Simulation summary

1. ordered HgTe₀.₇₅Se₀.₂₅ (space group P4̄m2, tetragonal): r2SCAN+rVV10 (remark: only rough, in a semimetal) ratio of the second-greatest to the greatest of the three principal plasma energies 1
2. Ba2In2O5 (space group Ima2): r2SCANh calculated band gap 2.13 eV [experiment: optical gap 2.94 eV (at an unstated temperature, by diffuse reflectance spectroscopy, on a polycrystal)]
3. InPt₂Y (space group P6₃/mmc, hexagonal): r²SCAN bulk modulus 135 GPa
4. AlZr₄N₂ (space group Cmcm, orthorhombic): linear response in r2SCAN electron-phonon coupling λ 0.39
5. Cd₄BaGe₂ (space group Cmmm, orthorhombic): r²SCAN formation energy -0.29 eV per atom
6. WTi₃C₄ (space group R3̄m, rhombohedral): r²SCAN formation energy -0.75 eV per atom
7. wurtzite-derived TiZnN₂: r²SCAN bulk modulus 171 GPa
8. CuLaGe₂ (space group Cmcm, orthorhombic): linear response in r2SCAN electron-phonon coupling λ 0.40